Measurements on MgSiAs2 (I-42d) find an optical gap of 1.83 eV (at an unstated temperature). According to r2SCAN, chalcopyrite MgSiAs2 has a calculated largest energy gap near the Fermi level of 1.518 eV and a calculated occupied-unoccupied gap of 1.518 eV. As measured, ZrN (Fm-3m) has a work function of 3.9 eV. According to PBEsol, cubic ZrN(001) (d_slab = 13.7 Å) has a vacuum work function of 2.35 eV. According to PBE, ordered K0.5Rb0.5H (P4/mmm, tetragonal) has an orientationally averaged electronic relative permittivity εr,∞ of 2.812, an isotropically averaged refractive index n(λ → ∞) of 1.677 and a double refraction (ne − no) of -0.003. At the r2SCAN level, Pb on the Al site (PbAl) in ordered Ga0.75Al0.25N (P-43m, cubic) (on 1 of 4 sublattice sites) shows a maximum site-projected spin moment of 0.148 μ_B. Experiment gives InAgSe2 (I-42d) a volume of 27.27 Å³/atom (diffraction). At the r²SCAN+D4 level, chalcopyrite InAgSe2 shows an atomic volume of 27.7 Å³/atom. According to vdW-DF, A7 Sb has a density of states within about 0.4 eV of the Fermi energy of 0.221 states/eV per atom. According to LDA (VWN), the (001) surface of rock-salt TiC (Fm-3m) (13.0 Å film) has a density of states within about 0.2 eV of the Fermi energy of 0.137 states/eV per atom. At the PBE+D3(BJ) level, Zn5S2Se2Te(100) (I-4m2, tetragonal) (d_slab = 8.1 Å) (remark: doubtful: it includes the strain energy of another functional's geometry) shows a γ_surf of 0.53 J m-2. According to LDA, the scandium indium oxide ScInO3 (R32, rhombohedral) has a me* of 0.34 m_0. According to PET-OMat-S (machine-learned potential), Ir on the Rh site (IrRh) in intermetallic Li2RhGa (F-43m, cubic) (on 1 of 8 sublattice sites) has a substitution energy E_sub of 0.17 eV. According to PBEsol, Au substituting for Be in BeTeO4 (I-4) (1 in 5) has a total spin magnetic moment of the cell of 1 μ_B and a maximum site-projected spin moment of 0.381 μ_B. At the SCAN level, intermetallic SrPb3 (Pm-3m, cubic) (remark: doubtful) shows a density of states within about 0.4 eV of the Fermi energy of 0.486 states/eV per atom. At the PBEsol level, a neutral Ge vacancy in chalcopyrite ZnGeAs2 (I-42d) (32-atom cell, from the pure elements) shows an energy of formation of 2.91 eV. At the PBEsol level, intermetallic LiRhAl2 (I4/mmm, tetragonal) ((001) biaxial strain, ε∥ = +2%) shows an a-axis lattice constant of 4.315 angstrom and a lattice constant c of 5.841 angstrom. According to PBE+D3(BJ), PtSn2S2Se4 (Cm, monoclinic) has a formation enthalpy of -0.42 eV atom⁻¹. Experimentally, Ag2GeS3 (Cmc21) has a volume of 22.06 Å³/atom (diffraction). At the SevenNet-0 (machine-learned potential) level, Ag2GeS3 (Cmc21, orthorhombic) shows an atomic volume of 23.0 Å³/atom. According to PBE, a (110)-oriented surface of hafnium tin sulfide HfSnS4 (Imma, orthorhombic) (d_slab = 5.2 Å) has a calculated E_gap of 1.15 eV. At the PBEsol+D3 level, a (11-20)-oriented surface of indium gallium phosphide InGa2P3 (P3m1, trigonal) (d_slab = 3.9 Å) shows an ionization energy of 5.57 eV. According to PBE, S on the As site (SAs) (site 5 of 6) in gallium aluminum arsenide Ga2AlAs3 (Cm, monoclinic) (8.33% S substitution) (remark: doubtful) has a total spin magnetic moment of the cell of 0.002 μ_B and a maximum site-projected spin moment of 0.000 μ_B. At the MACE-MPA-0 (machine-learned potential) level, O on the N site (ON) in Hf4CN3 (Pm-3m, cubic) (on 1 of 12 sublattice sites) shows a substitution energy E_sub of -1.33 eV. According to PBEsol, Lu3YO3S3 (Pm, monoclinic) (remark: doubtful) has a harmonic average of the effective mass of holes over crystal directions of 0.907 m_0. At the PBE level, Hg substituting for Ga in GaAl3Sb4 (R3m) (1 in 4) shows an a-axis lattice constant of 4.411 angstrom, a lattice constant c of 43.43 angstrom, a mean distance between the dopant and its 4 nearest neighbours of 2.796 angstrom and a ΔV_atom/V_atom of 0.945 %. According to MACE-MPA-0+D3(BJ) (machine-learned potential), the scandium copper aluminum oxide ScCu2AlO4 (C2/m, monoclinic) has a frequency of the lowest Γ-point optical mode (negative values denote imaginary frequencies) of 94.29 cm⁻¹. At the PET-OMat-S (machine-learned potential) level, a (100)-oriented surface of nickel indium antimonide Ni2InSb (Pmn21, orthorhombic) (d_slab = 3.8 Å) shows a γ_surf of 0.77 J m-2. According to PBE, the neutral Ta vacancy (VTa) (site 1 of 2) in tantalum titanium carbide Ta3TiC4 (Pmmm, orthorhombic) (32-atom simulation cell, with respect to the elemental phases) has an energy of formation of 4.61 eV. At the PBE level, a neutral F interstitial in Si2CGe (P3m1) (36-atom cell, from the pure elements) (remark: doubtful: it includes the strain energy of another functional's geometry) shows an energy of formation of -2.45 eV. According to PBEsol, intermetallic LaAl4 (I4/mmm, tetragonal) has a density of states within about 0.2 eV of the Fermi energy of 0.507 states/eV per atom. At the r2SCAN level, Cr on the Rh site (CrRh) in magnesium rhodium oxide MgRh2O4 (I41/amd, tetragonal) (on 1 of 8 sublattice sites) shows an a-axis lattice constant of 6.027 angstrom, a lattice constant c of 8.523 angstrom, a mean distance between the dopant and its 6 nearest neighbours of 2.009 angstrom and a ΔV_atom/V_atom of -0.995 %. Experimentally, SiO2 (phase not stated) has a mean surface energy of 0.307 J/m² (silica). At the revTPSS level, SiO2(100) (P21, monoclinic) (d_slab = 4.4 Å) (remark: doubtful: it includes the strain energy of another functional's geometry) shows a γ_surf of 0.53 J m-2. According to WC, WRe (Cmmm) has a density of states within about 0.4 eV of the Fermi energy of 0.827 states/eV per atom. According to r2SCAN, ordered CdTe0.25S0.75 (Pm-3m, cubic) has a formation enthalpy of -0.55 eV atom⁻¹. According to LDA, a sheet of tin platinum sulfide SnPtS4 (C2/m, monoclinic) (1 layer thick) has an ionization energy of 6.26 eV.